How well do first-principles methods describe olivine NaMnPO4 (Pnma)?

Band gap
- calculated, DFT-HSE06: 4.86 eV
- lab: 5.18 eV (powder, UV-vis absorption)

Density
- calculated, DFT-HSE06: 3.44 g/cm³
- lab: 3.41 g/cm³ (natrophilite, single crystal)
- lab: 3.47 g/cm³ (natrophilite, single crystal, calculated from measured cell, X-ray cell)

Volume
- calculated, PBE+U: 12.35 Å³/atom
- calculated, DFT-HSE06: 11.94 Å³/atom
- lab: 11.46 Å³/atom (diffraction)